compound & symmetry & case & functional & result & experiment \\
\hline
D03-type AlV₃ & - & - & DFT (r2SCAN) & E_f -0.28 eV atom⁻¹ & - \\
ilmenite TiCdO₃ & R3̄, #148 & - & DFT (r2SCAN) & clamped-ion permittivity ε∞ computed with the r2SCAN functional 5.18 & - \\
orthorhombic VNi₂KSe₄ & Pma2, #28 & - & DFT (r2SCAN) & maximum local moment m_max 0.83 μ_B; saturation magnetic polarisation Js 0.00 T; spin polarization ratio at the Fermi energy (absolute value) 0.0 % & - \\
Pb2AuReO6 & P-1 & species: O2, start: crystal & DFT (r2SCAN) & first-step weight loss due to O₂ release 0.9 % & - \\
Ce3ZrO8 & P4/mmm & - & DFT (r2SCAN) & computed E_gap 2.18 eV & - \\
monoclinic Rh₂SiTe₂ & P2₁/m, #11 & - & the learned potential PET-MAD, at its own relaxed structure and not DFT's & average atomic volume calculated with a machine-learning force field (MLFF) 20.47 Å^3/atom; E_f (MLIP) -0.478 eV atom⁻¹; energy above competing phases from a machine-learned potential 138 meV/atom & - \\
triclinic LiHSO₄ & P1, #1 & - & r²SCAN+rVV10 & computed minimum vertical gap of the isolated monolayer minus its band gap 0.38 eV; monolayer ionization potential 8.12 eV; vacuum level difference across the freestanding monolayer 0.75 eV; computed ΔEg (free-standing 1L − bulk) 0.26 eV; isolated-layer net areal moment density m/A 0 μB per nm² & - \\
rhombohedral Rh₁₅Sm₂ & R3̄m, #166 & - & DFT-PBE & theoretical density 11.21 g/cc; DOS at the Fermi level 1.35 per eV per atom & - \\
β-SbO₂ & C2/c, #15 & - & r²SCANh & E_f -1.34 eV atom⁻¹ & Sb2O4 (phase not stated): formation enthalpy = -895 kJ/mol (298 K) \\
rhombohedral AlFe₈ & R3̄, #148 & - & DFT (r2SCAN) & magnetic moment 2.25 μB per atom & - \\
rhombohedral CoGeF₆ & R3̄, #148 & - & r²SCAN+U & mean atomic volume 11.9 Å^3/atom & - \\
rhombohedral SnCs₄Cl₆ & R3̄c, #167 & - & G0W0 with the Bethe-Salpeter equation (from r²SCAN) & computed optical energy gap from BSE on top of G0W0 4.78 eV; lowest direct excitonic transition energy from G₀W₀ and the Bethe–Salpeter equation 4.81 eV; computed exciton binding energy Eb accounted for in the optical band gap 1.16 eV & - \\
monoclinic COSCl₂ & P2₁/c, #14 & - & r²SCAN+D4 & theoretical density 2.02 g/cc; E_compound − E_competing phases 97 meV/atom & - \\
rhombohedral IrLuF₆ & R3̄, #148 & - & DFT-PBE & magnetic moment 0.00 μB per atom & - \\
tetragonal VBaNa₂S₄ & P4̄2₁c, #114 & - & DFT (r2SCAN) & E_f -1.53 eV atom⁻¹ & - \\
rhombohedral VTa₃C₄ & R3̄m, #166 & - & DFT (r2SCAN) & mean atomic volume 10.6 Å^3/atom & - \\
trigonal MoAl₂F₉ & P3̄m1, #164 & - & r²SCAN+U & current spin polarization P (maximized over direction) 0.0 %; max. AM spin splitting 0.00 eV; avg. altermagnetic splitting ΔE_avg 0.000 eV & - \\
tetragonal RhRuAs & P4/nmm, #129 & - & DFT (r2SCAN) & magnetic moment 0.00 μB per atom & - \\
La3AgSiS7 & P63 & - & hybrid DFT (HSE06) & E_f -1.80 eV atom⁻¹ & - \\
triclinic LiNa₇Ge₂O₈ & P1, #1 & - & DFT (r2SCAN) & E_f -1.90 eV atom⁻¹ & - \\
rhombohedral Bi₂O₃ & R3̄c, #167 & - & r²SCAN+rVV10 & theoretical density 9.77 g/cc; E_compound − E_competing phases 38 meV/atom; E_coh per atom 4.00 eV atom⁻¹ & Bi2O3 (P21/c): cohesive energy = 1735.6 kJ/mol (298 K, standard enthalpy of atomisation); Bi2O3 (monoclinic, P21/c): density = 9200 kg/m³ \\
triclinic Mo₂Zr₂I₅Cl₉ & P1, #1 & - & r²SCAN+U & maximum local moment m_max 2.16 μ_B; saturation magnetic polarisation Js 0.00 T; energetic preference for ferromagnetism over the lowest-lying alternative ordering -101.9 meV per magnetic atom & - \\
orthorhombic AgTlSe & Pnma, #62 & - & vdW-DF-cx & E_f -0.22 eV atom⁻¹ & formation enthalpy = -74.3 kJ/mol (298 K, EMF) \\
tetragonal Cu₂MgSc₂ & P4/mbm, #127 & - & DFT (r2SCAN) & shear modulus of elasticity 21.9 GPa; modulus of elasticity 60 GPa & - \\
tetragonal MoCu₂S₄ & I4̄2m, #121 & - & DFT-PBE & mean atomic volume 24.9 Å^3/atom & - \\
Zr3ON2S2 & R-3m & - & r²SCAN+rVV10 & mean atomic volume 15.3 Å^3/atom & - \\
Cu2SiO4 & I41/amd & - & DFT (r2SCAN) & mean atomic volume 10.5 Å^3/atom & - \\
orthorhombic CrLuO₃ & - & element: Cr & PBEsol+U+V (U and V by linear response) & maximum atomic moment m_max within PBEsol+U+V 2.45 μ_B & - \\
orthorhombic La₂Sr₂O₅ & Cmcm, #63 & - & DFT (r2SCAN) & theoretical density 5.62 g/cc; E_coh per atom 6.16 eV atom⁻¹ & - \\
Sm2Rh2In & P4/mbm & - & DFT (r2SCAN) & E_f -0.79 eV atom⁻¹ & - \\
MgRhCuIn & F-43m & - & DFT (r2SCAN) & bulk modulus B 123 GPa & - \\
cubic Sn₃Se₄ & I4̄3d, #220 & - & DFT-PBE & theoretical density 6.40 g/cc; E_compound − E_competing phases 110 meV/atom; E_coh per atom 3.14 eV atom⁻¹; DOS at the Fermi level 0.54 per eV per atom & - \\